Calculated properties

InGa<sub>5</sub>P<sub>6</sub> in #156 (using the Ga<sub>5</sub>InAs<sub>6</sub> cell parameters) was studied in PBEsol, where its effective mass of electrons equals 0.04 m₀. Within LDA, palladium is found to have a density of states within about 0.2 eV of the Fermi energy of 2.072 states/eV per atom, a Fermi velocity averaged over the Fermi surface of 3.008 10⁵ m/s, a Hill-averaged shear modulus G<sub>H</sub> of 57.90 GPa, a Hill-averaged Young's modulus of 160.5 GPa, an elastic tensor component C<sub>11</sub> of 276.6 GPa and an elastic tensor component C<sub>12</sub> of 214.2 GPa. Experiment gives it a shear modulus of 48.3 GPa, a Young's modulus of 117 GPa (fcc), a C11 of 226.2 GPa (280 K) and a C12 of 176.1 GPa (fcc). PbGeSiN<sub>4</sub> in #6 was studied in PBEsol, where its avg. NN distance at the Pb site (4 neighbors) equals 2.128 Å. Within SevenNet-l3i5 (machine-learned potential), Al<sub>2</sub>W<sub>3</sub>Hf<sub>3</sub>C<sub>4</sub> in #156 is found to have an E<sub>form</sub> of -0.32 eV/atom. wolfram ((001) plane strained biaxially by -4.5%) was studied in r2SCAN, where its calculated band gap equals 0.00 eV. Experiment gives unstrained W (Im-3m) a band gap of 0 eV (a metal, no gap). Within PBEsol, Al<sub>3</sub>CuNi<sub>2</sub> in #99 (uniaxial strain ε = +2.4% along [001]) is found to have a density of states within about 0.2 eV of the Fermi energy of 0.346 states/eV per atom, a strain-induced change in total energy of 2.953 meV/atom and a uniaxial normal stress (compression negative) of 3.194 GPa. B2 RuAl in Pm-3m was studied in PBEsol, where its E<sub>form</sub> equals -0.63 eV/atom. Experiment gives it a formation enthalpy of -120 kJ/mol. Within PBEsol, Al4N2PAs in Pm is found to have a theoretical density of 3.256 g/cc, an average nearest-neighbour interatomic distance of 2.035 Å, a lattice parameter along the a axis of 5.853 Å, a unit-cell parameter b of 3.477 Å, a unit-cell edge length c of 6.061 Å and an interaxial angle β in the conventional cell of 90.03 °. La<sub>8</sub>Te in #189 ((11-20) plane strained biaxially by +3%) was studied in PET-OMat-S (machine-learned potential), where its mean atomic volume equals 37.4 A^3/atom. SrMgVO4 in I4mm (at 10 GPa) was studied in optB88-vdW, where its density of states within about 0.2 eV of the Fermi energy equals 0.303 states/eV per atom, its electron spin polarization in an energy window around E<sub>F</sub> equals 83.05 % and its highest spin moment of any atom equals 0.744 μB. SnGeC<sub>6</sub> in #111 was studied in GFN1-xTB (tight binding), where its elastic tensor component C<sub>33</sub> equals 529.8 GPa, its elastic tensor component C<sub>44</sub> equals 188.5 GPa, its polycrystalline Poisson's ratio ν (Hill average) equals 0.256, its Vickers hardness (empirical model) equals 24.60 GPa, its polycrystalline P-wave velocity equals 8.996 km/s and its polycrystalline shear wave velocity equals 5.153 km/s. Within HSE06, La<sub>4</sub>TeS<sub>3</sub>O<sub>4</sub> in #8 is found to have a calculated band gap of 1.61 eV. Ba2CoMoO6 in Fm-3m was studied in LDA (remark: doubtful: it includes the strain energy of another functional's geometry), where its E<sub>form</sub> equals -2.68 eV/atom. Within PBEsol, TaNbO5 in Cmcm (remark: doubtful: it includes the strain energy of another functional's geometry) is found to have an E<sub>form</sub> of -2.66 eV/atom. Within PBE+D3(BJ), MoWTe<sub>4</sub> in #6 is found to have an E<sub>form</sub> of -0.18 eV/atom. Within LDA, alpha-AuO<sub>2</sub>F<sub>6</sub> is found to have a density of states within about 0.2 eV of the Fermi energy of 0.869 states/eV per atom. Within rVV10, BiSnSbTe<sub>4</sub> in #160 is found to have a lattice parameter along the a axis of 4.473 Å, a unit-cell edge length c of 42.15 Å, a theoretical density of 6.546 g/cc and an average nearest-neighbour interatomic distance of 3.142 Å. Within LDA, platinum(IV) sulfide in #186 is found to have a mean atomic volume of 18.0 A^3/atom. As measured, PtS2 (P-3m1) has a volume of 18.26 Å³/atom (diffraction). Within PBEsol, AlScN<sub>2</sub> in #156 (uniaxial strain ε = -1.2% along [11-20]) is found to have a lattice parameter along the a axis of 3.322 Å, a unit-cell edge length c of 5.155 Å, a theoretical density of 3.393 g/cc, an average nearest-neighbour interatomic distance of 1.937 Å, a shortest N nearest-neighbour distance of 1.882 Å and a distance from nitrogen to the furthest atom in its first coordination sphere of 2.146 Å. ZnMgO<sub>2</sub> in #8 (uniaxial strain ε = +1.5% along [001]) was studied in r2SCAN (remark: doubtful: it includes the strain energy of another functional's geometry), where its strain-induced change in total energy equals 2.805 meV/atom. Within PBEsol, In2S2Se in Cc is found to have a lattice parameter along the a axis of 11.54 Å, a unit-cell parameter b of 6.692 Å, a unit-cell edge length c of 7.036 Å, a theoretical density of 5.379 g/cc, an average nearest-neighbour interatomic distance of 2.568 Å and an interaxial angle β in the conventional cell of 122.1 °. InGa4N5 in R3m was studied in LDA, where its m<sub>h</sub>* (harmonic average over directions) equals 0.453 m₀. dimagnesium plumbide in #225 (uniaxial strain ε = +1% along [110]) was studied in PBE, where its mean atomic volume equals 28.0 A^3/atom. Measurements on unstrained Mg2Pb (Fm-3m) find a volume of 26.62 Å³/atom (diffraction). Within CHGNet 0.3.0 (machine-learned potential), L12 Ni<sub>3</sub>Mn is found to have a mean atomic volume of 11.2 A^3/atom. Experiment gives it a volume of 11.60 Å³/atom (diffraction).